{"compound": "Cu₃MnN", "space_group": "Pm3̄m", "method": "SCAN", "magnetic moment [μB/atom]": 0.89}
{"compound": "CeNbO4", "space_group": "C2/c", "system": "(010) surface, 5.6 Å film", "method": "DFT (r2SCAN)", "magnetic moment [μB/atom]": 0.17}
{"compound": "ordered Cu₂Mo₀.₅W₁.₅O₇", "space_group": "P1", "method": "DFT (PBEsol)", "formation energy [eV/atom]": -1.61}
{"compound": "BiCa₂NZn", "space_group": "P2₁/m", "method": "DFT (PBEsol)", "density of states within about 0.4 eV of the Fermi level [states/eV per atom]": 0.171, "shear modulus (Hill average) [GPa]": 29.34, "Young's modulus (Hill average) [GPa]": 73.85, "Poisson's ratio (Hill average)": 0.259, "longitudinal speed of sound in a polycrystal [km/s]": 4.029, "transverse speed of sound in a polycrystal [km/s]": 2.299}
{"compound": "ordered Cd₀.₈Hg₀.₂Te", "space_group": "I4̄m2", "method": "MACE-MPA-0 (machine-learned potential)", "elastic constant C44 [GPa]": 17.91, "Poisson's ratio (Hill average)": 0.338, "longitudinal speed of sound in a polycrystal [km/s]": 2.939, "transverse speed of sound in a polycrystal [km/s]": 1.456, "elastic Debye temperature [K]": 146.2}
{"compound": "FeBi2HfO6", "space_group": "P21/c", "method": "DFT (r2SCAN)", "hole mass (harmonic mean over directions) [m_e]": 5.112, "largest spin moment on one atom [μB]": 3.536}
{"compound": "CGeNbZr", "space_group": "P3̄m1", "method": "SCAN", "density of states within about 0.4 eV of the Fermi level [states/eV per atom]": 0.375}
{"compound": "Co₃Sn₂Ti₂", "space_group": "R3m", "system": "cobalt-site aluminum (site 2 of 3), 1/12 substitution", "method": "PBEsol+DMFT", "largest lasting moment of a d shell in the paramagnet [μB]": 0.864, "largest instantaneous moment of a d shell [μB]": 1.635}
{"compound": "Heusler CeCu₂In", "system": "copper-site gold, 1/16 substitution", "method": "hybrid DFT (HSE06)", "remark": "doubtful: it includes the strain energy of another functional's geometry", "substitution energy [eV]": -0.70}
{"compound": "Ge6STe5", "space_group": "P1", "system": "As substituting for Te (site 4 of 5), 1 in 10", "method": "r²SCAN+SOC", "remark": "doubtful: it includes the strain energy of another functional's geometry", "substitution energy [eV]": 0.48}
{"compound": "Pt₁₂W", "space_group": "Im3̄", "method": "AM05", "density of states within about 0.4 eV of the Fermi level [states/eV per atom]": 1.112}
{"compound": "CsF₆Re", "space_group": "R3̄", "system": "(112̄0) slab, 4.0 Å thick", "method": "hybrid DFT (HSE06)", "electron affinity [eV]": 5.01}
{"compound": "Co₃FeSi₄Y₂", "space_group": "P4̄m2", "system": "neutral cobalt vacancy (site 3 of 3), 40 atoms per supercell, pure elements as reference", "method": "r²SCAN+rVV10", "formation energy [eV]": 1.76}
{"compound": "PdS", "space_group": "P6₃/mmc", "method": "hybrid DFT (HSE06)", "density of states within about 0.4 eV of the Fermi level [states/eV per atom]": 0.447}
{"compound": "hexagonal perovskite Ba₅O₁₅Ta₄", "method": "hybrid DFT (HSE06)", "calculated band gap [eV]": 4.59, "lab value": "band gap 3.98 eV (powder, UV-vis diffuse reflectance)"}
{"compound": "ordered Sn₀.₂₅Ge₀.₇₅", "space_group": "P1̄", "system": "tin-site phosphorus (next to 2 Ge and 2 Sn), 1/8 substitution", "method": "DFT (PBEsol)", "lattice constant a [Å]": 4.155, "lattice constant b [Å]": 7.185, "lattice constant c [Å]": 14.38, "mean distance from the doped site to its 4 nearest neighbours [Å]": 2.521, "change in volume per atom [%]": -1.326}